Computed values

| Crystal | Space group | Case | Method | Remark | Theoretical band gap E_g [eV] | observed |
|---|---|---|---|---|---|---|
| triclinic LiNb₂O₈Ta | P1̄, #2 | - | DD-RSH-CAM | - | 5.85 | - |
| hexagonal Hg₃Y | P6₃/mmc, #194 | (101̄0) surface, film thickness 11.3 Å | TM | - | 0.00 | bulk Hg3Y (P63/mmc): band gap 0 eV (a metal, no gap) |
| tetragonal AuPdPtTi | I4̄m2, #119 | - | HSE06 hybrid DFT | - | 0.00 | - |
| orthorhombic GeZr | Cmcm, #63 | (010) surface, film thickness 5.0 Å | GAM | - | 0.00 | bulk GeZr (Pnma): band gap 0 eV (metallic, no gap) |
| monoclinic AsCoHfZr | P2₁/m, #11 | (001) surface, film thickness 14.0 Å | HSE06 hybrid DFT | - | 0.00 | - |
| BaAg2SiS2Te2 | C2 | (100) surface, 10.7 Å film | HSE06 hybrid DFT | - | 2.41 | - |
| orthorhombic AgCoF₄ | Cmmm, #65 | - | HSE06 hybrid DFT | not the ground state | 2.62 | - |
| rhombohedral NaSe₂Sm | R3̄m, #166 | - | HSE06 hybrid DFT | - | 0.00 | - |
| hexagonal B₄FeTa | P6/mmm, #191 | (112̄0) surface, film thickness 4.6 Å | HSE06 hybrid DFT | - | 0.00 | - |
| rhombohedral F₃HMg₈N₄ | R3̄m, #166 | - | HSE06 hybrid DFT | - | 3.31 | - |
| hexagonal GaGe₂Hf₃Ir₃ | P6̄2m, #189 | - | HSEsol | - | 0.00 | - |
| HgS₂Zn | - | (112̄0)-oriented slab, thickness: approx. 8 Å, indexing: ordered cell | HSEsol | - | 2.34 | - |
| Ba2ScO4 | I4/mmm | (001) surface, 19.8 Å film | r2SCAN+rVV10 | - | 0.00 | - |
| monoclinic Au₅Cu₄Ga₂ | C2/m, #12 | (100) surface, film thickness 8.6 Å | r2SCAN meta-GGA | - | 0.00 | - |
| La₃RhSe₂ | - | (001)-oriented slab, thickness: approx. 9 Å, indexing: ordered cell | r2SCAN meta-GGA | - | 0.00 | - |
| tetragonal SSiY₂ | I4₁/amd, #141 | - | HISS | - | 0.00 | - |
| tetragonal Hf₄Se | I4̄2d, #122 | (100) surface, film thickness 12.4 Å | r2SCAN meta-GGA | - | 0.00 | - |
| trigonal CoRu₂ | P3̄m1, #164 | (0001) surface, film thickness 12.6 Å | optB88-vdW | - | 0.00 | - |
| rhombohedral Cu₂NiSr | R3̄m, #166 | (101̄0) surface, film thickness 4.7 Å | WC | - | 0.00 | - |
| Mg2Zn8Se8TeS | C2 | - | r2SCAN0 | - | 3.39 | - |
| orthorhombic KO₅RuSr₂ | Immm, #71 | (100) surface, film thickness 7.7 Å | HISS | not the ground state | 3.07 | - |
| monoclinic Au₃O₆Tl | C2/m, #12 | 2D form, 2L | MS-B86bl | - | 1.71 | - |
| ZrNiAl-type RuScSi | - | (101̄0) surface, film thickness 17.8 Å | HISS+SOC | - | 0.00 | bulk RuScSi (Pnma): band gap 0 eV (a metal, no gap) |
| cubic GaMnNiRh | F4̄3m, #216 | (110) surface, film thickness 8.3 Å | GGA-PBEsol | - | 0.00 | - |